Calculated properties

According to r²SCAN+rVV10, tetragonal Ti2Pt2Ni2InAl (P-4m2) (-1% uniaxial deformation along [001]) has a near-Fermi-level density of states (DOS, window half-width ≈ 0.2 eV) of 0.734 states/eV per atom.
At the LDA level, orthorhombic Pd2CuAl (Cmmm) shows a near-Fermi-level density of states (DOS, window half-width ≈ 0.2 eV) of 0.284 states/eV per atom and an average Fermi velocity of 7.654 10⁵ m/s.
According to MS-B86bl, rhombohedral BaIr2Ni (R-3m) has a near-Fermi-level density of states (DOS, window half-width ≈ 0.2 eV) of 0.732 states/eV per atom and an average Fermi velocity of 1.212 10⁵ m/s.
According to LDA, tetragonal TaIrPtNi (I-4m2) has a near-Fermi-level density of states (DOS, window half-width ≈ 0.2 eV) of 0.732 states/eV per atom and an average Fermi velocity of 3.366 10⁵ m/s.
According to vdW-DF-cx, tetragonal Rh3In (I4/mmm) (in the Pd3In lattice) has a near-Fermi-level density of states (DOS, window half-width ≈ 0.2 eV) of 1.154 states/eV per atom and an average Fermi velocity of 1.714 10⁵ m/s.
According to r²SCAN, tetragonal Zr2Co (I4/mcm) has a near-Fermi-level density of states (DOS, window half-width ≈ 0.2 eV) of 1.043 states/eV per atom.
According to r²SCAN+rVV10, Zr3NiO (Cmcm) (+1.5% biaxial strain in the (010) plane) has a near-Fermi-level density of states (DOS, window half-width ≈ 0.2 eV) of 0.655 states/eV per atom, a ΔE vs. the undeformed cell of 6.662 meV/atom and a mean in-plane stress (negative in compression) of 4.341 GPa.
At the SCAN+rVV10 level, tetragonal Ti2Rh (I4/mmm) (+1% (100) biaxial strain, out-of-plane dimension fixed) shows a near-Fermi-level density of states (DOS, window half-width ≈ 0.2 eV) of 0.435 states/eV per atom, an average Fermi velocity of 4.212 10⁵ m/s, a ΔE vs. the undeformed cell of 4.283 meV/atom and a mean in-plane stress (negative in compression) of 4.159 GPa.
At the r²SCAN level, tetragonal CuAuSn (I4/mmm) (+4.5% uniaxial deformation along [110]) shows a near-Fermi-level density of states (DOS, window half-width ≈ 0.2 eV) of 0.302 states/eV per atom and a σ_uniaxial (tensile > 0) of 2.479 GPa.
According to r²SCAN, fluorite-type NiSi2 (-2.25% (110) biaxial strain, out-of-plane dimension fixed) has a near-Fermi-level density of states (DOS, window half-width ≈ 0.2 eV) of 0.262 states/eV per atom, an average Fermi velocity of 6.358 10⁵ m/s, an orientationally averaged unscreened plasma frequency of 5.318 eV, a directionally averaged resistivity–mean free path product of 13.99 10⁻¹⁶ Ω m², a ΔE vs. the undeformed cell of 17.13 meV/atom and a mean in-plane stress (negative in compression) of -9.845 GPa. As measured, unstrained NiSi2 (Fm-3m) has a plasma energy of 4.6 eV (Drude fit to optical constants).
At the GGA-PBEsol level, tetragonal KCsAl2Si2 (P4mm) shows a near-Fermi-level density of states (DOS, window half-width ≈ 0.2 eV) of 0.122 states/eV per atom.
At the LDA level, tetragonal Ta4WV (P4/mmm) shows a near-Fermi-level density of states (DOS, window half-width ≈ 0.2 eV) of 1.141 states/eV per atom.
According to GGA-PBEsol, Sc3Co2Ga (P4/mmm) (-1.2% uniaxial strain along [001]) has a near-Fermi-level density of states (DOS, window half-width ≈ 0.2 eV) of 0.504 states/eV per atom, a spin polarisation near the Fermi level of 24.90 %, a largest atomic spin magnetic moment of 0.534 μ_B, a ΔE vs. the undeformed cell of 0.653 meV/atom and a σ_uniaxial (tensile > 0) of -1.139 GPa.
At the TM level, MgMnCo2 (P4/mmm) shows a near-Fermi-level density of states (DOS, window half-width ≈ 0.2 eV) of 0.784 states/eV per atom, an average Fermi velocity of 2.252 10⁵ m/s, a spin polarisation near the Fermi level of 32.66 % and a largest atomic spin magnetic moment of 2.116 μ_B.
At the r²SCAN+rVV10 level, tetragonal La2Bi (I4/mmm) shows a near-Fermi-level density of states (DOS, window half-width ≈ 0.2 eV) of 1.238 states/eV per atom.
According to SG4, tetragonal TaAl2Cu (P4/mmm) has a near-Fermi-level density of states (DOS, window half-width ≈ 0.2 eV) of 0.257 states/eV per atom, an average Fermi velocity of 6.564 10⁵ m/s, an orientationally averaged unscreened plasma frequency of 5.060 eV, an ab-plane unscreened plasma frequency of 4.917 eV, a bare c-axis plasma frequency ω_p,c of 5.334 eV and a directionally averaged resistivity–mean free path product of 15.32 10⁻¹⁶ Ω m².
At the SCAN level, tetragonal Zr3C2N (I4/mmm) shows a near-Fermi-level density of states (DOS, window half-width ≈ 0.2 eV) of 0.208 states/eV per atom.
At the v2-sregTM level, monoclinic Sn2Si3C3 (Pm) shows a near-Fermi-level density of states (DOS, window half-width ≈ 0.2 eV) of 0.187 states/eV per atom.
At the HSE level, GeZr3C3Sn (Amm2) (on the lattice of GeTa3C3Sn) shows a near-Fermi-level density of states (DOS, window half-width ≈ 0.2 eV) of 0.243 states/eV per atom.
According to SOGGA, AlB2-type YSi2 (uniaxial strain ∥ [0001]: +1.6%, transverse dimensions constant) has a near-Fermi-level density of states (DOS, window half-width ≈ 0.2 eV) of 0.576 states/eV per atom, an average Fermi velocity of 7.018 10⁵ m/s, a ΔE vs. the undeformed cell of 2.195 meV/atom and a σ_uniaxial (tensile > 0) of 2.207 GPa.
At the HSE level, rhombohedral Pb2Si3Ge5 (R3m) (in the Sn2Si3Ge5 lattice) shows a near-Fermi-level density of states (DOS, window half-width ≈ 0.2 eV) of 0.061 states/eV per atom.
According to LDA, trigonal PtAl5 (P-3m1) has a near-Fermi-level density of states (DOS, window half-width ≈ 0.2 eV) of 0.390 states/eV per atom.
At the r²SCAN level, tetragonal MgZrGa2 (P4/mmm) shows a near-Fermi-level density of states (DOS, window half-width ≈ 0.2 eV) of 0.283 states/eV per atom, an average Fermi velocity of 7.568 10⁵ m/s, an orientationally averaged unscreened plasma frequency of 5.522 eV, an ab-plane unscreened plasma frequency of 5.323 eV, a bare c-axis plasma frequency ω_p,c of 5.899 eV and a directionally averaged resistivity–mean free path product of 14.90 10⁻¹⁶ Ω m².
According to MS-PBEl, Y2O (P63mc) has a near-Fermi-level density of states (DOS, window half-width ≈ 0.2 eV) of 0.852 states/eV per atom.